1. La3Ag2Al4 (C2/m): DFT (r2SCAN) lattice constant a 11.33 angstrom, lattice constant b 4.718 angstrom, unit-cell edge length c 8.909 angstrom, density 5.593 g/cm³, ⟨dNN⟩ 2.885 angstrom, conventional unit cell angle β 112.6 deg
2. Bi5SbS4Te5 (P3m1): rVV10 calculated highest occupied to lowest unoccupied eigenvalue gap 0.133 eV
3. Hg4Zn3Te7 (Cm), Al on the Hg site (Al_Hg) (site 4 of 4), substituted fraction x = 1/12: DFT (r2SCAN) (remark: doubtful) substitution energy E_sub -0.2 eV
4. SrCaAg2As2 (P-3m1): hybrid DFT (HSE06) conduction-band effective mass 0.04 m_e
5. Y3Ni2AuIn3 (P31m), neutral Ni vacancy (V_Ni), supercell of 27 atoms: DFT (r2SCAN) average nearest-neighbor outward relaxation at the defect site 0.045 angstrom, maximum displacement of a host atom from its unrelaxed position 0.066 angstrom
6. CsZn2BO3Cl2 (R32), F on the O site (F_O), substituted fraction x = 1/12: hybrid DFT (HSE06) substitution energy E_sub 2.5 eV
7. BeMgGe2N4 (Ama2): DFT (LDA) (remark: doubtful: it includes the strain energy of another functional's geometry) E_f -0.7 eV per atom
8. Cu3Au-type Pt3Sn, Au on the Pt site (Au_Pt), 3.7% Au doping: WC electronic DOS in a window of about ±0.4 eV centered on the Fermi energy 0.313 states/eV per atom
9. Co5Cu3Al2 (Pm): DFT (LDA) (remark: doubtful: it includes the strain energy of another functional's geometry) energy of mixing ΔE_mix (reference states: Cu4Al and Co4Al, both in space group R-3m) 83.06 meV/atom
10. MgZn3Se2Te2 (Cm), P on the Te site (P_Te) (next to 2 Mg and 2 Zn), 25% P doping: DFT (r2SCAN) lattice constant a 14.02 angstrom, lattice constant b 4.104 angstrom, unit-cell edge length c 7.164 angstrom, mean dopant-site bond length (CN = 4) 2.392 angstrom, relative variation of the volume per atom -4.772 %
11. Ta2Co3Si (P6_3/mmc): DFT (r2SCAN) E_f -0.4 eV per atom
12. Zn7S5SeTe (R3m), neutral S vacancy (V_S) (site 5 of 5), 42-atom supercell, referenced to the pure elements: hybrid DFT (HSE06) (remark: doubtful: it includes the strain energy of another functional's geometry) formation energy E_f 3.8 eV
13. WAl, (001) film, about 12 Å thick ({100} on the underlying cubic axes): WC electronic DOS in a window of about ±0.2 eV centered on the Fermi energy 0.210 states/eV per atom
14. AgBiSTe (P4/nmm), Ti on the Bi site (Ti_Bi), substituted fraction x = 1/8: DFT (r2SCAN) electronic DOS in a window of about ±0.4 eV centered on the Fermi energy 0.229 states/eV per atom, spin polarization near the Fermi level 17.79 %, M_tot per cell 0.974 Bohr magnetons, maximum atom-resolved spin moment 0.850 Bohr magnetons
15. InGaSb2 (I-42d), (110) surface, 6.7 Å film: WC (remark: doubtful: it includes the strain energy of another functional's geometry) surface energy 0.5 J/m2
16. RuPtZnAl(1 1 0) surface (F-43m), film thickness 17.0 Å: DFT (r2SCAN) calculated band gap 0.0 eV
17. chalcopyrite magnesium silicon arsenide, Pd on the Mg site (Pd_Mg), substituted fraction x = 1/16: DFT (r2SCAN) lattice constant a 5.929 angstrom, unit-cell edge length c 10.57 angstrom, mean dopant-site bond length (CN = 4) 2.486 angstrom, relative variation of the volume per atom -0.704 %
18. tantalum(IV) oxide (TaO2) (P2_1/c), (0 1 0) surface plane, film thickness 7.2 Å: hybrid DFT (HSE06) calculated band gap 1.2 eV [experiment: TaO2 (P42/mnm): band gap = 0.3 eV (film, spectroscopic ellipsometry)]
19. TiNbCoSi2 (C2/m): DFT-PBEsol calculated band gap 0.0 eV
20. Pd4CuAl3 (P4/mmm), (110) surface, 8.6 Å film: DFT (r2SCAN) (remark: doubtful) electronic DOS in a window of about ±0.2 eV centered on the Fermi energy 0.340 states/eV per atom
21. MnNi2Cu (I4/mmm), (100) surface, 5.4 Å film: DFT (r2SCAN) surface energy 2.1 J/m2
22. L10 FeNi (P4/mmm), (110) surface, 3.5 Å film: DFT-PBEsol work function 4.7 eV
23. RbAgF2(10-10) surface (R-3m), film thickness 5.9 Å: HSE03 EA 3.0 eV
24. corundum-type vanadium trioxide(11-20) surface, film thickness 4.8 Å: r2SCAN+D3(BJ) work function 4.0 eV [experiment: V2O3 (R-3c): work function = 4.9 eV (photoemission spectroscopy)]